{"formula": "Co4 Nb1 Ni1", "sg": "F-43m", "case": "with the lattice vectors of NbIrCo4", "xc": "DFT-LDA", "density of states N(E) averaged over approximately EF ± 0.2 eV [states/eV per atom]": 1.849, "spin polarization around the Fermi energy [%]": -67.42, "maximum spin magnetic moment on a single atom [μ_B]": 1.087}
{"formula": "Mg5CdS2Se4", "sg": "P1", "xc": "optB88-vdW", "remark": "doubtful: it includes the strain energy of another functional's geometry", "formation energy [eV per atom]": -1.32}
{"formula": "Cu2 Ti1", "sg": "P6/mmm", "case": "with the lattice vectors of TiAg2", "xc": "GGA-PBEsol", "lowest zone-center optical phonon frequency (negative if imaginary) [cm⁻¹]": 79.02}
{"formula": "C1 Sc1 Y1", "sg": "P2/m", "case": "uniaxial [010] strain of +2.4%", "xc": "r2SCAN meta-GGA", "remark": "without LO-TO splitting", "highest phonon wavenumber at q = 0 (without LO–TO splitting) [cm⁻¹]": 542}
{"formula": "Sc3In3AlN7", "sg": "R3m", "xc": "GGA-PBEsol", "cell volume per atom [Å3/atom]": 11.3}
{"formula": "C2 Si3", "sg": "Cm", "case": "ε_biax = +1.6% in the (001) plane, all other strains zero", "xc": "PET-OMAD-S (machine-learned potential)", "lowest zone-center optical phonon frequency (negative if imaginary) [cm⁻¹]": 153.9}
{"formula": "F6 Hg1 Rb1 Sc1", "sg": "P312", "case": "+2.4% strain along [11-20], no Poisson relaxation", "xc": "SOGGA11-X", "theoretical smallest valence-to-conduction band gap at the same k-point [eV]": 7.687}
{"formula": "ZrSi", "sg": "Pm-3m", "xc": "HSE06 hybrid DFT", "density of states N(E) averaged over approximately EF ± 0.2 eV [states/eV per atom]": 0.999, "average Fermi velocity [10⁵ m/s]": 4.065}
{"formula": "LaNi2In", "sg": "R-3m", "xc": "SevenNet-l3i5 (machine-learned potential)", "cell volume per atom [Å3/atom]": 20.1}
{"formula": "O4 Sb1 Sc1", "sg": "P2_1/c", "xc": "r2SCAN meta-GGA", "hole effective mass mh* harmonically averaged over directions [mₑ]": 1.833}
{"formula": "Sr2SeH2", "sg": "I4/mmm", "xc": "r2SCAN meta-GGA", "CBM effective mass [mₑ]": 0.45}
{"formula": "Cd2 Hg2 Se1 Te3", "sg": "Pmm2", "xc": "TASK", "CBM effective mass [mₑ]": 0.06}
{"formula": "NbCrN", "sg": "P4/nmm", "case": "+2% uniaxial strain along [001]", "xc": "HSE06 hybrid DFT", "cell volume per atom [Å3/atom]": 11.0, "measured": "unstrained NbCrN (P4/nmm): volume 11.36 Å³/atom (diffraction)"}
{"formula": "1T-HfSe2", "xc": "HSE06+D3", "length of lattice vector a [Å]": 3.737, "unit-cell parameter c [Å]": 6.334, "density ρ [g/cm3]": 7.293, "nearest-neighbor distance averaged over all atoms [Å]": 2.660, "minimum first-shell coordination distance d_min of Se [Å]": 2.660, "maximum distance from Se to its first-shell neighbors [Å]": 2.660, "measured": "a = 3.75, c = 6.16 Å (X-ray diffraction), density 7.46 g/cm³"}
{"formula": "N1 Zr3", "sg": "P6_322", "xc": "r2SCAN meta-GGA", "formation energy [eV per atom]": -1.05}
{"formula": "Ag2 Pt1 Zn1", "sg": "P4mm", "case": "with the lattice vectors of PtAuAg2", "xc": "GGA-PBEsol", "phonon-limited basal-plane resistivity at 300 K [μΩ cm]": 4.728, "e-ph resistivity at 300 K (I ∥ c) [μΩ cm]": 4.621, "electron-phonon coupling strength λ": 0.218, "electronic mean free path at T = 300 K [nm]": 22.57}
{"formula": "K1 Li1 S1", "sg": "P-6m2", "xc": "GGA-PBEsol", "CBM effective mass [mₑ]": 0.34}
{"formula": "Al2 As1 Ga2 P2 Sb1", "sg": "Pmm2", "xc": "r2SCAN meta-GGA", "highest Gamma-point phonon wavenumber of the calculated cell [cm⁻¹]": 412.5, "energy relative to the composition-weighted average of Ga4P2AsSb and Al4P2AsSb in their Pmm2 forms [meV/atom]": 3.815}
{"formula": "Al", "sg": "Fm-3m", "case": "-1.2% uniaxial strain along [111]", "xc": "PET-OMat-S (machine-learned potential)", "energy difference ΔE with respect to the unstrained lattice [meV/atom]": 0.624, "tension-positive uniaxial stress [GPa]": -1.005}
{"formula": "Ge1 Si2 Sn1", "sg": "Cm", "xc": "r2SCAN meta-GGA", "formation energy [eV per atom]": 0.20}
{"formula": "rhombohedral Al4C3", "case": "-1.5% (11-20) biaxial strain", "xc": "SCAN+rVV10", "energy difference ΔE with respect to the unstrained lattice [meV/atom]": 6.231, "half-trace of the in-plane stress tensor (compression negative) [GPa]": -6.061}
{"formula": "InAl4Sb4As", "sg": "R3m", "xc": "PET-OMat-S (machine-learned potential)", "formation energy [eV per atom]": -0.16}
{"formula": "Ca4N2HI", "sg": "R-3m", "xc": "r2SCAN meta-GGA", "length of lattice vector a [Å]": 3.698, "unit-cell parameter c [Å]": 39.16, "density ρ [g/cm3]": 3.397, "nearest-neighbor distance averaged over all atoms [Å]": 2.585}
{"formula": "H1 N1 Sr1", "sg": "I4mm", "xc": "GGA-PBEsol", "static dielectric constant κ": 14.5}
{"formula": "I6 Mg2 Zn1", "sg": "C2/m", "case": "with the lattice vectors of Mg2CdI6", "xc": "HSE06+D3", "nearest-neighbor distance averaged over all atoms [Å]": 2.901, "mean distance d_avg of the 6 nearest atoms from the Zn site [Å]": 2.881}
{"formula": "La1 Si1 Zn1", "sg": "P-6m2", "xc": "r2SCAN meta-GGA", "length of lattice vector a [Å]": 4.210, "unit-cell parameter c [Å]": 4.422, "density ρ [g/cm3]": 5.686, "nearest-neighbor distance averaged over all atoms [Å]": 2.715}
{"formula": "N6 Ta3 Ti2 Zr1", "sg": "P4/mmm", "xc": "HSE06 hybrid DFT", "theoretical band-gap energy [eV]": 0.00}
{"formula": "GeO2", "sg": "Pna21", "xc": "PET-MAD-S 1.6 (machine-learned potential)", "lowest zone-center optical phonon frequency (negative if imaginary) [cm⁻¹]": 89.49}
{"formula": "La4 Ni1 Pt3 Zn2", "sg": "Cm", "xc": "PET-OMat-S (machine-learned potential)", "incompressibility [GPa]": 81}
{"formula": "TaNbW2", "sg": "Fm-3m", "xc": "LAK", "density of states N(E) averaged over approximately EF ± 0.2 eV [states/eV per atom]": 0.806, "average Fermi velocity [10⁵ m/s]": 6.156}
{"formula": "Hf2 La2 O5 Se2", "sg": "I4/mmm", "xc": "DFT-LDA", "formation energy [eV per atom]": -3.40}
{"formula": "Al2 As3 Ga2 P1", "sg": "Fmm2", "case": "ε_biax = +1.5% in the (001) plane, all other strains zero", "xc": "r2SCAN meta-GGA", "static dielectric constant κ": 11.8}